Calculated properties

As measured, GaAs (F-43m) has a volume of 22.59 Å³/atom (diffraction). With DFT (PBEsol), we obtain for gallium arsenide [P42/mnm, tetragonal] a volume of 24.3 Å³/atom. Calculations on ZnSiCS [P3m1, trigonal] with DFT (PBEsol) yield a volume of 13.8 Å³/atom. Calculations on Pt2IBr2Cl3 [Cc, monoclinic] with DFT (r2SCAN) yield a volume of 28.0 Å³/atom. With DFT (PBEsol), we obtain for Sr2PtAuAl12 [I4/mmm, tetragonal] a volume of 19.9 Å³/atom. Calculations on SrZn3 [Pmmn, orthorhombic] with PET-OMAD-S (machine-learned potential) yield a volume of 21.4 Å³/atom. With DFT (PBEsol), we obtain for YPt2Al [P63/mmc, hexagonal] a volume of 18.2 Å³/atom. With PET-OMat-S (machine-learned potential), we obtain for CoFePdNi [P2/m, monoclinic] a volume of 12.4 Å³/atom. Calculations on SrLaCu2As2 [P-3m1] with PET-MAD-S 1.6 (machine-learned potential) yield a volume of 21.9 Å³/atom. With PET-MAD-S 1.6 (machine-learned potential), we obtain for NH4At [P-43m, cubic] a volume of 14.7 Å³/atom. With DFT (r2SCAN), we obtain for LuPd2Si [Pnma, orthorhombic] a volume of 16.9 Å³/atom. Calculations on Ba2CdBi2 [Cmc21] with DFT (PBEsol) yield a volume of 38.4 Å³/atom. With DFT (PBEsol), we obtain for KCuFCl2 [I4/mcm] a volume of 19.0 Å³/atom.